Simulation summary

When tetragonal Co5Pt2Fe2Mn in P4mm, #99 is calculated with PBEsol, the volume per atom is 11.8 Å^3/atom.
We ran optB86b-vdW on monoclinic Co8BC3 in C2/m, #12 (ferromagnetic configuration) (remark: doubtful) and found that its net spin moment is 0.01 μ_B/atom.
We ran HSE06 on rhombohedral SnMnAgTlCl6 in R3, #146 (using the TlAgMnSnBr6 cell parameters) (remark: doubtful: the result may have an error that comes from the set-up or the analysis) and found that its optical absorption threshold at 10 per micron is 4.353 eV.
Measurements on GeS (Pnma) at ambient pressure find a volume of 20.54 Å³/atom (diffraction). When orthorhombic germanium monosulfide in Imma, #74 (at 1.5 GPa) is calculated with vdW-DF-cx, the volume per atom is 25.4 Å^3/atom.
When tetragonal carbon diselenide in P42/mnm, #136 (at 2 GPa) is calculated with rVV10 (remark: doubtful), the harmonic mean of the directional hole effective masses is 0.579 m0.
When tetragonal Al2ScLaO6 in P4/mmm, #123 (+2.25% shear, axes [100] and [001]) is calculated with mBJ, the conduction-band effective mass is 1.29 m0.
We ran r2SCAN+D3(BJ) on trigonal ordered In0.5Ga0.5S in P3m1, #156 and found that its B0 is 33 GPa.
We ran BEEF-vdW on NbRe2S4Se2 in P3m1 and found that its volume per atom is 21.5 Å^3/atom.
We ran PBEsol on monoclinic Al7Co2Mn2 in C2/m, #12 ((001) in-plane biaxial strain of +1%) (remark: doubtful: this method may have relaxed the cell to another structure than the given one) and found that its net spin moment is 0.03 μ_B/atom.
When monoclinic B4NP2Sb in Pm, #6 is calculated with optPBE-vdW, the density of states within about 0.2 eV of the Fermi energy is 0.062 states/eV per atom.
We ran WC on monoclinic Al3InN3As in Cm, #8 and found that its density of states within about 0.2 eV of the Fermi energy is 0.180 states/eV per atom.
We ran LDA on orthorhombic C2H6Br5SeTa in Cmc21, #36 (remark: doubtful) and found that its conduction-band effective mass is 2.98 m0.